Calculated properties

YPd2P2 [P4/mmm] | LAK | computed E_gap 0.00 eV
YPdAl5 [P4/mmm] | vdW-DF-cx | computed E_gap 0.00 eV
Cd3ZnSe3Te [Pm], -2.4% biaxial strain in the (010) plane | LC-ωPBE | computed E_gap 6.23 eV
ZnHfN2 [I-42d] | HSEsol | computed E_gap 3.18 eV
ScAgGa [P-6m2], +1.5% uniaxial strain along [1-100] | hybrid DFT (HSE06) | computed E_gap 0.00 eV
Pb3Sn2S4Se [R3m], -0.8% biaxial strain in the (0001) plane | hybrid DFT (HSE06) | computed E_gap 0.19 eV
Rb2H2S [I4/mmm] | hybrid DFT (HSE06) | computed E_gap 4.01 eV
platinum disulfide (PtS2) [R-3m], -3.6% biaxial strain in the (0001) plane, other dimensions held | GFN1-xTB (tight binding) (remark: doubtful: it relaxed to a cell whose proportions differ from the given one's by over 8%) | computed E_gap 0.00 eV; vs measured: unstrained PtS2 (P-3m1): band gap = 0.7 eV (powder, quoted from Hulliger)
MnCo2Sn3 [Cmmm] | HSEsol (remark: doubtful: it relaxed to a cell whose proportions differ from the given one's by over 8%) | computed E_gap 0.00 eV
LaCoAl5 [P4/mmm], at 3 GPa | N12-SX | computed E_gap 0.00 eV
CuIn2SnBi [P3m1], on the lattice of AuIn2SnBi | DFT-PBEsol | computed E_gap 0.00 eV
CsRbLi4BiSb [Pmm2] | hybrid DFT (HSE06) | computed E_gap 0.99 eV
Mg2Pt [I4/mcm] | hybrid DFT (HSE06) | computed E_gap 0.00 eV
SrAg2GeP [I4mm] | hybrid DFT (HSE06) | computed E_gap 0.00 eV
Mg2ScAg [P4/mmm] | DFT-PBEsol | computed E_gap 0.00 eV
GaAl3As2PSb [Pm] | M06-SX | computed E_gap 1.04 eV
RbKHgTe [F-43m] | DD-RSH-CAM | computed E_gap 2.69 eV
TaNbMoRh [F-43m] | WC | computed E_gap 0.00 eV
Al4NPAs2 [Amm2], on the lattice of Ga4NPAs2 | hybrid DFT (HSE06) | computed E_gap 0.00 eV
V2AsC MAX phase | PBEsol+DMFT | computed E_gap 0.00 eV; vs measured: band gap = 0 eV (MAX phase, a metal, no gap)
antiperovskite Mg3NAs | hybrid DFT (HSE06) | computed E_gap 2.32 eV
BaPd2P2 [P4/mmm] | DFT-PBEsol | computed E_gap 0.00 eV
Sb3AlP3As [Amm2] | DFT (LDA) | computed E_gap 0.00 eV
Sn4O [Pm-3m] | hybrid DFT (HSE06) | computed E_gap 0.00 eV
LaCu2BiO2Se2 [P4mm], +1.5% biaxial strain in the (100) plane, other dimensions held | hybrid DFT (HSE06) | computed E_gap 0.83 eV
Sc6AlN7 [Immm] | HISS | computed E_gap 1.71 eV
Sr2Li2SSeF2 [P4mm] | PBEsol0+SOC | computed E_gap 4.79 eV
boron antimonide (BSb) [P4_2/mnm] | GLLB-SC | computed E_gap 1.07 eV
LuOH [R-3m] | hybrid DFT (HSE06) | computed E_gap 4.00 eV
Cd2SnS3 [Immm] | hybrid DFT (HSE06) (remark: doubtful) | computed E_gap 0.29 eV
Li2InGaSe4 [I-4], at 8 GPa | DFT (r2SCAN) | computed E_gap 2.82 eV
MgHfPd2 [Fm-3m], +1% biaxial strain in the (111) plane | PBEsol+DMFT | computed E_gap 0.00 eV